Calculated properties

Calculations on rhombohedral HgCdO2 in #166 with r²SCAN yield an atomic volume of 16.4 Å³/atom. Experimentally, HgCdO2 (C2/m) has a volume of 15.04 Å³/atom (diffraction).
Calculations on monoclinic Al2InP2Sb in #8 with HSE yield a calculated Eg of 1.70 eV.